Simulation summary

Compound; Space group; Functional; Cell volume per atom [Å3/atom]; expt.
monoclinic Sr₂Bi₂O₂Se₃; C2/m; MACE-MPA-0 (machine-learned potential); 25.5; Sr2Bi2O2Se3 (P21/c): volume 24.33 Å³/atom (295 K, diffraction)